In experiments on TiO2 (rutile, P42/mnm) at ambient pressure, the highest zone-centre phonon is 826 cm⁻¹ (single crystal, B2g mode). PBE gives rutile TiO2 (space group No. 136) (pressure: 4.5 GPa) (remark: without LO-TO splitting) a highest Γ-point phonon frequency of 794 cm-1.
PBE gives GaAlN2 (space group P3m1) (+1% biaxial strain in the (0001) plane) a mh* (harmonic average over directions) of 0.708 m₀, an elastic strain energy of 2.807 meV per atom and an average in-plane stress (tensile positive) of 4.079 GPa.
revPBE gives tetragonal Ti2CaSr2O7 (space group No. 107) ((100) biaxial strain, ε = +2.25%) an electron band mass of 0.63 m₀.
PBE gives tetragonal BiMgLi2 (space group No. 123) a lattice constant a of 4.395 angstrom, a unit-cell parameter c of 4.398 angstrom, a mass density of 4.831 g cm⁻³ and a mean NN distance of 3.108 angstrom.
When MoN (P63mc) is measured, the volume is 10.01 Å³/atom (diffraction). PBEsol predicts that MoN (space group P63/mmc) has a cell volume per atom of 10 Å³ per atom.
GFN1-xTB (tight binding) predicts that SiGe (space group P3m1) (+1% uniaxial strain along [1-100], other dimensions held) has a theoretical minimum direct band gap of 0.933 eV.
revPBE predicts that tetragonal Te2MoO9 (space group No. 123) (using the W2MoO9 cell parameters) has a theoretical band gap Eg of 0.0 eV.
GLLB-SC gives a sheet of YInSe2Cl2 (on the lattice of YInTe2Cl2) a mh* (harmonic average over directions) of 1.226 m₀.
PET-OMat-S (machine-learned potential) predicts that tetragonal Sn4InPdY2 (space group No. 123) (uniaxial ε_[110] = +3%, ε⊥ = 0) has an elastic strain energy of 6.076 meV per atom and an applied uniaxial stress (σ > 0 for tension) of 2.576 GPa.
PW91 gives trigonal TiS2 (space group No. 164) ((0001) biaxial strain, ε = -1.5%) an electronic density of states near the Fermi level (within about 0.2 eV) of 0.203 states/eV per atom and a mean Fermi speed of 3.715 10⁵ m/s.
LDA predicts that tetragonal TaAlPb2O6 (space group No. 123) has an enthalpy of formation of -2.6 eV atom⁻¹.
PBEsol predicts that rhombohedral TiPbLa2O6 (space group No. 148) (remark: doubtful: it includes the strain energy of another functional's geometry) has an enthalpy of formation of -2.9 eV atom⁻¹.
PBE gives tetragonal Y4Pd4SiBi (space group No. 83) a cell volume per atom of 22 Å³ per atom.
PBEsol predicts that cubic RbCsGeI6 (space group No. 216) has an enthalpy of formation of -1.0 eV atom⁻¹.
PBEsol gives Be2Zn3S4Se (space group R3m) a lattice constant a of 3.683 angstrom, a unit-cell parameter c of 45.37 angstrom, a mass density of 3.939 g cm⁻³, a mean NN distance of 2.197 angstrom, a shortest bond length from Be to its first coordination sphere of 2.081 angstrom and a longest center-to-vertex distance in the Be coordination polyhedron of 2.250 angstrom.
SevenNet-0 (machine-learned potential) gives MgHg5S3Se3 (space group P3m1) (remark: without LO-TO splitting) a highest Γ-point phonon frequency of 303 cm-1.
PBEsol predicts that NbTiN2 (space group P3m1) has an electronic density of states near the Fermi level (within about 0.2 eV) of 0.676 states/eV per atom and a mean Fermi speed of 2.937 10⁵ m/s.
PBE gives Mn4SiGe3 (space group R3) an electronic density of states near the Fermi level (within about 0.2 eV) of 0.596 states/eV per atom, a spin polarisation in the vicinity of the Fermi level of -2.35 % and a maximum spin magnetic moment on a single atom of 2.026 μ_B.
PBE predicts that trigonal Al3Pt2 (space group No. 164) (pressure: 4 GPa) has a volume strain εV of -2.438 %.
PBEsol+D3(BJ) predicts that monoclinic In2CdSe2Te2 (space group No. 5) has a transverse acoustic velocity vT in polycrystalline form of 1.651 km/s and an elastic Debye temperature θD of 176.7 K.
PET-OMat-S (machine-learned potential) predicts that trigonal Sn5SiGe6 (space group No. 157) (+2% biaxial (0001) strain at constant perpendicular cell length) has an elastic strain energy of 8.352 meV per atom and an average in-plane stress (tensile positive) of 2.200 GPa.
PBE predicts that orthorhombic PdHfSi4 (space group No. 38) (pressure: 4 GPa) has a lattice constant a of 3.612 angstrom, a b lattice parameter of 3.896 angstrom, a unit-cell parameter c of 12.90 angstrom, a mass density of 7.270 g cm⁻³, a mean NN distance of 2.560 angstrom and an average of the 10 shortest interatomic distances from the Pd site of 2.700 angstrom.
PBE+D3(BJ) predicts that trigonal Nb2S3Se (space group No. 164) (remark: doubtful) has an electronic density of states near the Fermi level (within about 0.4 eV) of 0.689 states/eV per atom.
GFN1-xTB (tight binding) predicts that monoclinic Ge3Sn (space group No. 11) ((001) biaxial strain, ε = +0.8%) has a cell volume per atom of 26 Å³ per atom.
EAM (force field) gives orthorhombic Ni2CoFe (space group No. 51) (remark: without LO-TO splitting) a highest Γ-point phonon frequency of 311 cm-1.
rev-vdW-DF2 predicts that orthorhombic SnGeO2 (space group No. 26) has a mass density of 5.313 g cm⁻³, a mean NN distance of 1.988 angstrom, a lattice constant a of 3.235 angstrom, a b lattice parameter of 4.650 angstrom, a unit-cell parameter c of 9.281 angstrom and an average of the 3 shortest interatomic distances from the O site of 2.061 angstrom.
In experiments on Y2Si2O7 (P21/m), the volume is 12.79 Å³/atom (diffraction). SevenNet-0 (machine-learned potential) predicts that y-Y2Si2O7 has a cell volume per atom of 13 Å³ per atom.
PBEsol gives Mo4Cr4CN7 (space group P3m1) (remark: doubtful) an electronic density of states near the Fermi level (within about 0.4 eV) of 0.582 states/eV per atom.
PBEsol predicts that Li2VBiO6 (space group R3) (on the lattice of Li2NbBiO6) has a mean NN distance of 1.941 angstrom and an average of the 6 shortest interatomic distances from the V site of 1.920 angstrom.
optB88-vdW gives trigonal ZrSiC2 (space group No. 156) an electron band mass of 0.54 m₀.
r2SCAN predicts that cubic LuI2 (space group No. 225) has an electronic density of states near the Fermi level (within about 0.2 eV) of 0.795 states/eV per atom and a mean Fermi speed of 4.179 10⁵ m/s.
PBE+U predicts that orthorhombic Fe2BaC2O7 (space group No. 63) has a theoretical lowest unoccupied minus highest occupied band energy on the Brillouin-zone sampling grid (can exceed the band gap, 0 if smaller than 0.1 eV) of 2.78 eV.